{"formula": "tetragonal BeO", "sg": "I4/m", "xc": "PBEsol", "V/N [A^3/atom]": 8, "experiment": "BeO (P63mc): volume = 6.90 Å³/atom (diffraction)"}